BEEF-vdW run on Mo2GeSi3 (#123) finished: average volume per atom = 14 Å3/atom
DFT (PBEsol) run on Pt2Rh2VTi3 (#69) (remark: not the ground state; doubtful) finished: E_form = -0.7 eV per atom
DFT (PBEsol) run on Al3Co4W (#139) finished: polycrystalline transverse sound velocity = 3.517 km/s, θ_D from the mean sound velocity = 511.0 K
DFT (PBEsol) run on MgScCu3Ag (R3m) finished: B_0 = 110 GPa
DD-r2SCANH run on Sn3GeO8 (Pmmm) finished: calculated band gap = 3.9 eV
SOGGA run on NaCs3Se (#221) finished: E_form = -0.5 eV per atom
DFT (PBEsol) run on BiIn2Se (#166) finished: C13 = 45.44 GPa, C33 = 69.26 GPa, C44 = 27.52 GPa, Poisson's ratio (Hill) = 0.359, v_L (polycrystal) = 3.084 km/s, polycrystalline transverse sound velocity = 1.447 km/s
SevenNet-0 (machine-learned potential) run on face-centered cubic Al finished: average volume per atom = 16 Å3/atom [observed: volume 16.60 Å³/atom (diffraction)]
r2SCAN meta-GGA run on Ti5Mg (#187) finished: out-of-plane (c-axis) ρλ product = 64.32 10⁻¹⁶ Ω m²
DFT (PBEsol) run on MgLuAlO4 (Imma), +1% uniaxial strain along [010] finished: average volume per atom = 12 Å3/atom
DFT (PBEsol) run on Ta3HfP2 (#107) finished: calculated band gap = 0.0 eV
HSE06 hybrid DFT run on Sn4MgSe5 (#166), -1% biaxial strain in the (0001) plane finished: mean density of states in a window of roughly ±0.2 eV centred on E_F = 0.024 states/eV per atom, energy relative to the unstrained structure = 1.394 meV/atom, average in-plane stress (σ_xx + σ_yy)/2 (tensile > 0) = -0.851 GPa
r2SCAN meta-GGA run on LiKO (#64), +0.75% shear strain between [100] and [010] (remark: without LO-TO splitting) finished: highest Γ-point phonon frequency = 677 cm⁻¹
r2SCAN meta-GGA run on Sr2NH (#164), on the lattice of Ba2NH (remark: doubtful) finished: softest optical mode frequency at q = 0 (negative if unstable) = -104.2 cm⁻¹
r2SCAN+rVV10 run on ZrTiTe4 (P2/m) finished: average volume per atom = 29 Å3/atom
r2SCAN meta-GGA run on CuNiTa (#187) finished: E_form = -0.1 eV per atom
TPSS run on AlB2-type MgB2 (#191), +1.5% uniaxial strain along [11-20] finished: mean density of states in a window of roughly ±0.2 eV centred on E_F = 0.234 states/eV per atom, ⟨v_F⟩ = 8.220 10⁵ m/s
SevenNet-l3i5 (machine-learned potential) run on Al2Cu4NbTi (#25) finished: softest optical mode frequency at q = 0 (negative if unstable) = 85.97 cm⁻¹
HSE06 hybrid DFT run on TiAg2 (P6/mmm) finished: mean density of states in a window of roughly ±0.2 eV centred on E_F = 0.669 states/eV per atom, ⟨v_F⟩ = 4.948 10⁵ m/s, modulus of rigidity (Hill average) = 39.11 GPa, Young's modulus E in the Hill approximation = 105.3 GPa, C11 = 188.8 GPa, C12 = 94.64 GPa
N12 run on TaK2SCl5 (#107) finished: calculated band gap = 2.2 eV
r2SCAN meta-GGA run on In2CdTi2Zr (#139) finished: calculated band gap = 0.0 eV
r2SCAN meta-GGA run on Cd3Zn4S7 (R3m) (remark: without LO-TO splitting) finished: highest Γ-point phonon frequency = 342 cm⁻¹
PET-OMat-S (machine-learned potential) run on PdYP (#194) finished: softest optical mode frequency at q = 0 (negative if unstable) = 57.77 cm⁻¹
r2SCAN meta-GGA run on Hf2Ge (#140), +0.5% uniaxial strain along [110] finished: softest optical mode frequency at q = 0 (negative if unstable) = 92.01 cm⁻¹
HSE06+D3(BJ) run on C2Cl4S2 (#14) (remark: without LO-TO splitting) finished: highest Γ-point phonon frequency = 886 cm⁻¹
HISS run on SnIn2CaO6 (#146), at 6 GPa finished: average volume per atom = 12 Å3/atom
HSE12 run on AlGa2P2As (#44), +3% biaxial strain in the (010) plane finished: calculated direct gap E_g,dir = 2.330 eV
HSE06 hybrid DFT run on TaTl2CsO4 (#8) finished: calculated band gap = 4.2 eV
r2SCAN meta-GGA run on InNa3I2Cl4 (#2) (remark: without LO-TO splitting) finished: highest Γ-point phonon frequency = 232 cm⁻¹
PBEsol+DMFT run on Fe3NiCo2 (#12) finished: calculated band gap = 0.0 eV
r2SCAN+D3(BJ)-ATM run on LiAlSe2 (I-42d) finished: average volume per atom = 23 Å3/atom
OFR2 run on YLaMg (#107), +3.38% shear strain between [110] and [001] finished: mean density of states in a window of roughly ±0.4 eV centred on E_F = 1.242 states/eV per atom